DFT results

α-germanium nitride, -2% equibiaxial strain in (10$\bar{1}$0) | DFT-PBEsol | CBM effective mass 0.27 m_0
monoclinic AlPN$_{2}$ in C2/m, No. 12 | DFT (LDA) | computed band gap 1.12 eV
orthorhombic ordered Sc$_{0.25}$In$_{0.375}$Al$_{0.375}$N in Cmm2, No. 35 | DFT-PBEsol | hole eff. mass (directional harmonic avg.) 0.779 m_0
Au2O3 in Fdd2, at 2 GPa | DFT-PBEsol | volume per atom 12.8 A^3/atom; vs experiment: Au2O3 (Fdd2) at ambient pressure: volume = 12.95 Å³/atom (diffraction)
orthorhombic Ti$_{2}$TaCo$_{6}$Al$_{3}$ in Pmm2, No. 25 | MACE-MPA-0 (machine-learned potential) | G$_{Hill}$ 66.62 GPa | E$_{VRH}$ 177.5 GPa
cubic Na$_{2}$Te (sodium telluride) in Fm$\bar{3}$m, No. 225 | DFT-r2SCAN | CBM effective mass 0.24 m_0
hexagonal ordered InGa$_{0.5}$Al$_{0.5}$S$_{3}$ in P$\bar{6}$m2, No. 187 | DFT-PBE | volume per atom 21.5 A^3/atom
rhombohedral FeHfO$_{3}$ in R$\bar{3}$, No. 148 | DFT-HSE06 | total magnetic moment per atom 0.80 μB per atom